compound; symmetry; case; functional; remark; result; experiment
Mg3CdZn2Se6; P3m1; -; LDA; doubtful: it includes the strain energy of another functional's geometry; formation energy from the elements -0.90 eV/atom; -
SiC; I212121; P = 5 GPa; HSE06; -; cell volume per atom 10.6 Å³/atom; SiC (R3m) at ambient pressure: volume = 10.36 Å³/atom (diffraction)